rock-salt PbTe
functional: WC
volume: 33 Å³ per atom
lab value: volume 33.73 Å³/atom (diffraction)

TaZrTe4 (P2/m)
functional: vdW-DF-cx
volume: 28 Å³ per atom

CuSn2CaO4 (P4mm, No. 99)
functional: DFT (LDA)
volume: 14 Å³ per atom

ZrCaO3 (Imma, No. 74)
functional: PBE+U
volume: 13 Å³ per atom
lab value: ZrCaO3 (Pm-3m): volume 12.99 Å³/atom (diffraction)

ordered AlSb0.5As0.5 (P-4m2, No. 115)
functional: SevenNet-0 (machine-learned potential)
volume: 27 Å³ per atom

SnSiGeO6 (P1, No. 1)
functional: DFT (r2SCAN)
volume: 14 Å³ per atom

Ge
functional: PET-MAD-S 1.6 (machine-learned potential)
volume: 23 Å³ per atom
lab value: volume 22.63 Å³/atom (298 K, diffraction)

NbS2Cl2 (C2/m)
functional: optB88-vdW
volume: 22 Å³ per atom
lab value: volume 21.75 Å³/atom (diffraction)